{"formula": "C15 LaMg2", "sg": "Fd-3m", "xc": "DFT-PBEsol", "electronic density of states near the Fermi level (within about 0.2 eV) [states/eV per atom]": 0.933, "isotropic shear modulus μ (Hill approximation) [GPa]": 18.53, "VRH-averaged elastic modulus E [GPa]": 47.77, "elastic modulus C11 [GPa]": 61.39, "elastic modulus C12 [GPa]": 25.81, "elastic modulus C44 [GPa]": 19.05}
{"formula": "CdZnS2", "sg": "P-4m2", "case": "-2.4% biaxial strain in the (001) plane", "xc": "Stillinger-Weber (force field)", "volume per atom [A^3/atom]": 21.6}
{"formula": "B3 AlP", "case": "+2% biaxial strain parallel to (001)", "xc": "DFT-PBEsol", "remark": "without LO-TO splitting", "maximum zone-center phonon frequency (no LO-TO splitting) [1/cm]": 425, "expt.": "unstrained AlP (sphalerite, F-43m): zone-centre TO phonon 439 cm⁻¹ (298 K)"}
{"formula": "sphalerite (ZnS)", "xc": "DFT-PBE", "calculated lowest direct band-gap energy E_dir [eV]": 2.020, "expt.": "band gap 3.8 eV (sphalerite, p-type)"}
{"formula": "NaCl-type NaBr", "case": "under 4 GPa", "xc": "DFT-r2SCAN", "harmonic mean of the directional hole effective masses [mₑ]": 0.880}
{"formula": "rock-salt PbTe", "sg": "Fm-3m, cubic", "xc": "DFT-PBEsol", "incompressibility [GPa]": 45, "expt.": "bulk modulus 41.1 GPa (NaCl type, single crystal, 298 K, ultrasonic)"}
{"formula": "ScGaN2", "sg": "P3m1", "xc": "DFT-PBE", "volume per atom [A^3/atom]": 13.2}
{"formula": "Ca2PBr", "sg": "R-3m, rhombohedral", "case": "keeping the Ca2PI lattice", "xc": "HSE06@PBE", "calculated band gap [eV]": 2.56}
{"formula": "ZnO", "xc": "DFT-PBEsol", "minimum optical phonon frequency ω_min at the Γ point (imaginary modes negative) [1/cm]": 87.46, "lattice thermal conductivity (κ_xx + κ_yy + κ_zz)/3 at room temperature [W/mK]": 47.11, "lattice thermal conductivity perpendicular to the c axis at room temperature [W/mK]": 44.64, "c-axis component of the lattice thermal conductivity tensor at room temperature [W/mK]": 52.05, "lattice thermal conductivity (κ_xx + κ_yy + κ_zz)/3 at room temperature with one isotope per element [W/mK]": 52.26, "expt.": "thermal conductivity 54 W/(m K) (hexagonal, 300 K, mean over crystal axes), thermal conductivity 60 W/(m K) (wurtzite, in the basal plane), thermal conductivity 54 W/(m K) (single crystal, along c, 300 K)"}
{"formula": "La4O4SeS", "sg": "C2/m, monoclinic", "xc": "PET-OMAD-S (machine-learned potential)", "incompressibility [GPa]": 98}
{"formula": "In2GaAsSb2", "sg": "I-4m2, tetragonal", "xc": "PET-OMat-S (machine-learned potential)", "minimum optical phonon frequency ω_min at the Γ point (imaginary modes negative) [1/cm]": 43.42}
{"formula": "α-NbPd3", "xc": "DFT-PBE", "volume per atom [A^3/atom]": 15.6, "expt.": "volume 15.01 Å³/atom (diffraction)"}